rSCAN gives Co1 F6 K3 (Fm-3m, #225) (under biaxial strain of +4.5% in the (001) plane, other dimensions fixed) a largest atomic spin magnetic moment of 3.239 Bohr magnetons.
r²SCAN predicts that Cr2 Mg1 S4 (Fd-3m, #227) has a largest atomic spin magnetic moment of 3.066 Bohr magnetons.
PBE+U predicts that Bi1 Fe1 O6 Zn2 (Cmc21, #36) has a largest atomic spin magnetic moment of 4.180 Bohr magnetons.
PBE+U gives F10 Gd3 Rb1 (Fm-3m, #225) a largest atomic spin magnetic moment of 6.840 Bohr magnetons.
PBE+U gives Mn4PtO5 (P2/m) a largest atomic spin magnetic moment of 4.550 Bohr magnetons.
r²SCAN gives Co2 O4 Pt1 (Imma, #74) (remark: not the ground state) a largest atomic spin magnetic moment of 2.574 Bohr magnetons.
PBE+U predicts that CrMn2AsO7 (Cm) has a largest atomic spin magnetic moment of 4.390 Bohr magnetons.
HSE gives a 2D form of Br2 Mn1 (at the lattice parameters of MnCl2) a largest atomic spin magnetic moment of 4.551 Bohr magnetons.
r²SCAN gives Al1 B6 Ni3 O15 (R3, #146) a largest atomic spin magnetic moment of 1.070 Bohr magnetons.
GGA-PBE predicts that Eu1 Ge2 Pd2 (P4/nmm, #129) (+1.5% equibiaxial strain in (110)) has a largest atomic spin magnetic moment of 6.492 Bohr magnetons, a strain energy of 2.765 meV atom⁻¹ and an avg. in-plane stress (+ = tension) of 1.526 GPa.
r²SCAN predicts that KNaMn2F6 (P21/m) has a largest atomic spin magnetic moment of 4.600 Bohr magnetons.
Experimentally, unstrained CoBr2 (P-3m1) has an ordered moment of 2.8 μB (for Co, neutron diffraction). rev-vdW-DF2 predicts that CdI2-type CoBr2 (at the lattice parameters of FeBr2) has a largest atomic spin magnetic moment of 2.413 Bohr magnetons.
GGA-PBE gives TiCr2Ge6 (C222) (-3% biaxial strain in the (001) plane) a largest atomic spin magnetic moment of 0.988 Bohr magnetons, a strain energy of 25.27 meV atom⁻¹ and an avg. in-plane stress (+ = tension) of -9.473 GPa.
PBE+U gives F12 Mn3 Rb4 Zn1 (Im-3m, #229) a largest atomic spin magnetic moment of 4.670 Bohr magnetons.
When BiFeO3 (R3c) is measured, the ordered moment is 3.9 μB (for Fe, give or take 0.2, including the spin that spreads onto neighbouring oxygen, at 5 K, by inelastic neutron scattering, on a single crystal). WC gives alpha-BiFeO3 (external pressure of 6 GPa) a largest atomic spin magnetic moment of 3.583 Bohr magnetons.
DFT-LDA gives Ce1 La1 Se2 Ta2 (P4mm, #99) (at the lattice parameters of CeLaTa2Te2) a largest atomic spin magnetic moment of 0.000 Bohr magnetons.
GGA-PBEsol predicts that A-Gd2O3 (+2% equibiaxial strain in (0001)) has a largest atomic spin magnetic moment of 6.779 Bohr magnetons, a strain energy of 8.620 meV atom⁻¹ and an avg. in-plane stress (+ = tension) of 5.046 GPa.
DFT-LDA predicts that Cl1 Mn2 P1 (P-6m2, #187) has a largest atomic spin magnetic moment of 4.038 Bohr magnetons.
SCAN gives Li2MnO2 (P-3m1) (+0.5% uniaxial strain along [0001]) a largest atomic spin magnetic moment of 4.513 Bohr magnetons.
PBE+U gives Fe1 K2 O3 Rb1 (C2/m, #12) a largest atomic spin magnetic moment of 4.120 Bohr magnetons.
LDA+U gives MnOF (Pnma) a largest atomic spin magnetic moment of 3.820 Bohr magnetons.
RPBE predicts that Ca1 Mn1 O6 Sr1 Ti1 (Pmmm, #47) (-0.75% equibiaxial strain in (001)) has a largest atomic spin magnetic moment of 2.588 Bohr magnetons.
GGA-PBE gives As6 Ba1 Co4 (C2/c, #15) a largest atomic spin magnetic moment of 0.000 Bohr magnetons.
r²SCAN predicts that Ba4 Mn1 O5 (I4/m, #87) has a largest atomic spin magnetic moment of 4.540 Bohr magnetons.